{"compound": "CdP2", "space_group": "Pna21", "system": "(010) surface, 11.0 Å film", "method": "r2SCAN+D4", "electron affinity [eV]": 3.84}
{"compound": "PtCuAl4", "space_group": "P4/mmm", "system": "Cd substituting for Cu, 1 in 4", "method": "DFT-PBE", "remark": "doubtful: it includes the strain energy of another functional's geometry", "substitution energy [eV]": 1.06}
{"compound": "Ni2Cu3", "system": "slab cut parallel to the (001) plane, t_film ≈ 12 Å, surface ∥ parent {110}_cubic, outermost Cu → Ag", "method": "DFT-PBEsol", "calculated band gap [eV]": 0.00}
{"compound": "(11-20) BaSi2 surface", "space_group": "P6/mmm", "system": "10.3 Å thick", "method": "DFT-PBEsol", "surface energy [J/m2]": 0.49}
{"compound": "Mg2ZnSi3N6", "space_group": "Cm", "method": "HSE06@PBE", "calculated band gap [eV]": 2.60}
{"compound": "TaNbCo4", "space_group": "F-43m", "system": "neutral Ta vacancy, 24-atom cell", "method": "DFT-PBEsol", "remark": "doubtful", "net spin moment of the cell [μB]": 2.621}
{"compound": "chalcopyrite CuInSe2", "space_group": "I-42d", "system": "neutral Cu-on-In antisite, 32-atom cell", "method": "AM05", "remark": "doubtful", "net spin moment of the cell [μB]": 0.006}
{"compound": "α-Fe", "method": "DFT-r2SCAN", "density of states within about 0.4 eV of the Fermi level [states/eV per atom]": 0.741, "spin polarisation near the Fermi level [%]": -63.65, "largest spin moment on one atom [μB]": 2.717, "observed": "ordered moment 2.2 μB (for Fe, neutron scattering)"}